Simulation summary

Q: What does OFR2 give for intermetallic RhSn2 in Fm-3m, cubic?
A: The V/N is 21 A^3/atom.
Experimentally, RhSn2 (I4/mcm) has a volume of 19.25 Å³/atom (diffraction).